Simulation summary

crystal & space group & theory & remark & atomic volume [Å3/atom] & lab value \\
\hline
magnetite (Fe$_{3}$O$_{4}$) & #227 & r2SCAN+D4 & - & 10.6 & volume 10.57 Å³/atom (diffraction) \\
B2 YCu & - & PET-MAD (a learned potential that was trained on r2SCAN), at its own relaxed structure and not DFT's & - & 20.8 & - \\
rock-salt CoO & Fm-3m & r2SCAN+D4 & - & 9.4 & volume 9.65 Å³/atom (diffraction) \\
RbAuCl$_{4}$ & #15 & MS2 & - & 30.3 & volume 29.33 Å³/atom (diffraction) \\
triclinic Ag$_{2}$Mo$_{2}$O$_{7}$ & - & DFT-HSE06 & it relaxed far from the starting structure & 14.3 & volume 13.36 Å³/atom (diffraction) \\
hcp Re & #194 & vdW-DF3-opt2 & - & 14.8 & volume 14.71 Å³/atom (diffraction) \\
NaIn(TeO$_{3}$)$_{2}$ & #61 & rVV10 & - & 15.5 & volume 14.96 Å³/atom (298 K, diffraction) \\
zinc-blende AlP & F-43m & DFT-PBE & - & 20.9 & - \\
ScRh$_{3}$ & #221 & DFT-r2SCAN & - & 14.8 & volume 14.83 Å³/atom (diffraction) \\
cubic SrF$_{2}$ & #225 & PBEsol, at 300 K with vibrations, on the crystal relaxed again in that & - & 16.2 & volume 16.26 Å³/atom (diffraction) \\
Zr5Pb3 & P63/mcm & DFT-HSE06 & - & 23.2 & volume 23.04 Å³/atom (diffraction) \\
InPS$_{4}$ & #82 & revPBE+D3 & - & 22.9 & volume 23.87 Å³/atom (diffraction) \\
alpha-As$_{2}$Te$_{3}$ & - & RPBE & it relaxed far from the starting structure & 42.6 & volume 28.45 Å³/atom (diffraction) \\
Ag$_{8}$GeS$_{6}$ & #33 & revPBE+D3 & - & 18.9 & volume 19.99 Å³/atom (diffraction) \\
Cs$_{3}$Cu$_{2}$I$_{5}$ & #62 & r2SCAN+rVV10 & - & 41.3 & volume 42.57 Å³/atom (diffraction) \\
ZrSnS$_{3}$ & #62 & r2SCAN+D3 & - & 23.9 & volume 23.63 Å³/atom (295 K, diffraction) \\
siderite (FeCO3) & R-3c & r2SCAN+D4 & - & 9.6 & volume 9.75 Å³/atom (diffraction) \\
rutile-type CrO$_{2}$ & - & AM05 & - & 9.3 & volume 9.50 Å³/atom (diffraction) \\
cubanite (CuFe$_{2}$S$_{3}$) & - & r2SCANh & - & 18.8 & volume 18.58 Å³/atom (diffraction) \\
Pd$_{3}$P$_{2}$S$_{8}$ & #164 & SCAN & - & 23.9 & volume 22.54 Å³/atom (diffraction) \\
perovskite NaMnF$_{3}$ & - & DFT-PBEsol & - & 12.6 & volume 12.76 Å³/atom (diffraction) \\
Cu$_{12}$Sb$_{4}$S$_{13}$ & #217 & BLYP & - & 21.0 & volume 19.00 Å³/atom (295 K, diffraction) \\
seligmannite PbCuAsS$_{3}$ & - & rev-vdW-DF2 & - & 22.6 & volume 22.44 Å³/atom (diffraction) \\
PrLuSe$_{3}$ & #63 & DFT-r2SCAN & - & 26.4 & volume 25.67 Å³/atom (193 K, diffraction) \\